Computed values

Co6GeSi5 (Pmm2), -0.75% uniaxial strain along [001] by PBEsol -> first-shell Ge bond distance (max.) 2.738 Å, strain averaged over the two transverse directions 0.201 %
trigonal Ge2Sn (P3m1, No. 156), -1.5% (0001) biaxial strain by PBE -> a 4.201 Å, c-axis lattice parameter 21.41 Å, density ρ 5.358 g/cm3, mean nearest-neighbor separation 2.584 Å, shortest Ge nearest-neighbour distance 2.522 Å, first-shell Ge bond distance (max.) 2.700 Å
YLuAl2O6 (P-3m1), +1.2% uniaxial strain along [0001] by SCAN -> computed E_g^dir 4.593 eV
trigonal ordered Cd0.5Zn0.5S0.5Se0.5 (P3m1, No. 156), +3.38% [0001]/[11-20] shear strain by HSE06@PBE -> computed VBM–CBM gap 1.41 eV; vs lab value: Cd0.5Zn0.5S0.5Se0.5 (wurtzite, P63mc): band gap 2.43 eV (film, 300 K, optical transmission)
monoclinic Pd-Pt-Ni compound Pd3PtNi8 (C2/m, No. 12) by r2SCAN -> magnetic moment 0.65 μB per atom
cubic perovskite BTO, -1% uniaxial deformation along [001] by LDA -> computed VBM–CBM gap 1.70 eV; vs lab value: unstrained BaTiO3 (Pm-3m): band gap 3.41 eV (thermal gap from high-temperature equilibrium conductivity (above 600 C), conductivity minimum vs PO2)
CuZn2InSe4 (I-42m), at 2 GPa by PET-MAD-S 1.6+D3(BJ) (machine-learned potential) (remark: without LO-TO splitting) -> highest Γ-point phonon frequency 233 cm-1
tetragonal ordered PbHf0.5Ti0.5O3 (P4/mmm, No. 123) by PBE (remark: doubtful) -> CBM effective mass 0.78 m0
orthorhombic Zr-V-W compound ZrVW (Imma, No. 74) by PBE -> average DOS within approximately ±0.2 eV of the Fermi level 1.201 states/eV per atom
cubic rubidium lithium molybdenum fluoride (Rb2LiMoF6) (Fm-3m, No. 225) by HSE06@PBE -> highest spin magnetic moment among all atomic sites 2.443 μB
monoclinic hafnium titanium vanadium oxide (Hf2TiVO8) (Cm, No. 8), uniaxially strained by -2.25% along [001], zero transverse strain by PBEsol (remark: doubtful) -> CBM effective mass 3.86 m0
WMo3S8 (Pmm2), +2.4% biaxial strain in the (010) plane, other dimensions held by GFN1-xTB (tight binding) (remark: doubtful: it relaxed to a cell whose proportions differ from the given one's by over 8%) -> CBM effective mass 0.78 m0
tetragonal iridium palladium nickel germanide (IrPd2NiGe2) (P-4m2, No. 115), +1.6% uniaxial deformation along [001] by PBE -> average DOS within approximately ±0.2 eV of the Fermi level 0.383 states/eV per atom, ΔE vs. the undeformed cell 2.028 meV per atom, uniaxial stress (tension positive) 2.864 GPa
trigonal LAO (P3m1, No. 156) by PBE -> CBM effective mass 0.37 m0
sodium tetrachlorobismuthate, atomically thin sheet, +1% in-plane biaxial strain by PBEsol -> mean nearest-neighbor separation 2.716 Å, out-of-plane distance between the outermost atoms 3.058 Å, shortest Cl nearest-neighbour distance 2.665 Å, first-shell Cl bond distance (max.) 2.998 Å
Ti4InAlC2 (P-6m2), -1.5% biaxial strain in the (0001) plane by PBE -> cell volume per atom 14.2 Å3/atom
D022 tantalum trialuminide by PET-MAD-S 1.6 (machine-learned potential) -> cell volume per atom 15.6 Å3/atom; vs lab value: volume 15.75 Å³/atom (293 K, diffraction)
orthorhombic SnSi2O6 (C222, No. 21), using the GeSi2O6 cell parameters by PBEsol (remark: doubtful) -> directionally averaged hole effective mass (harmonic mean) 2.048 m0
orthorhombic ordered SrBiO2Br0.5Cl0.5 (Amm2, No. 38), -2.25% (001) biaxial strain by PBE -> first-shell Sr bond distance (max.) 2.484 Å, strain perpendicular to the (001) plane 1.808 %
27R-silicon carbide, +2.4% (0001) biaxial strain by MACE-MPA-0 (machine-learned potential) -> cell volume per atom 11.0 Å3/atom; vs lab value: unstrained SiC (27-layer polytype, R3m): volume 10.34 Å³/atom (diffraction)
ordered Sn0.5Ge0.5Se0.5Te0.5, atomically thin sheet by rev-vdW-DF2 (remark: doubtful) -> electron affinity χ 3.53 eV
altaite (lead(II) telluride), +1% uniaxial deformation along [001] by GW (G0W0@PBE) -> computed VBM–CBM gap 1.17 eV; vs lab value: unstrained PbTe (Fm-3m): band gap 0.29 eV (bulk)
rhombohedral calcium zinc oxide (Ca2Zn5O7) (R3m, No. 160) by vdW-DF-cx -> cell volume per atom 13.3 Å3/atom
InAlSb2 (Amm2) by PBE -> average DOS within approximately ±0.2 eV of the Fermi level 0.458 states/eV per atom, average Fermi velocity 7.199 10⁵ m/s
tetragonal ordered Hg0.5Zn0.5 (P4/mmm, No. 123) by r2SCAN (remark: without LO-TO splitting) -> highest Γ-point phonon frequency 90 cm-1
monoclinic cobalt nickel silicide (Co3NiSi8) (C2/m, No. 12), (100) biaxial strain, ε_∥ = +2.4%, ε_⊥ = 0 by optB88-vdW -> average DOS within approximately ±0.4 eV of the Fermi level 0.316 states/eV per atom
orthorhombic chromium orthovanadate (Cmmm, No. 65), -3% uniaxial deformation along [001] by PBEsol -> average DOS within approximately ±0.2 eV of the Fermi level 0.407 states/eV per atom, electron spin polarization in an energy window around E_F 85.72 %, highest spin magnetic moment among all atomic sites 2.165 μB; vs lab value: unstrained CrVO4 (Cmcm): ordered moment 2.1 μB (for Cr, 4.2 K)
D03 triiron silicide by AM05 -> cell volume per atom 10.5 Å3/atom; vs lab value: volume 11.34 Å³/atom (diffraction)
orthorhombic copper zinc indium antimonide (CuZnInSb2) (Pmmm, No. 47) by PBE -> formation energy per atom 0.18 eV per atom
ZrTiSeS3O2, atomically thin sheet by r2SCAN (remark: doubtful) -> ionization energy 5.51 eV
tetragonal vanadium selenide (V2Se5) (I4/mmm, No. 139) by r2SCAN -> density ρ 3.450 g/cm3, mean nearest-neighbor separation 2.318 Å, a 6.444 Å, c-axis lattice parameter 11.52 Å, mean bond length between the Se site and its 2 nearest neighbours 2.341 Å
ordered HfSe1.5S0.5, atomically thin sheet, ε = +1.6% along the shortest lattice translation, zero transverse strain by PBE -> ionization energy 5.74 eV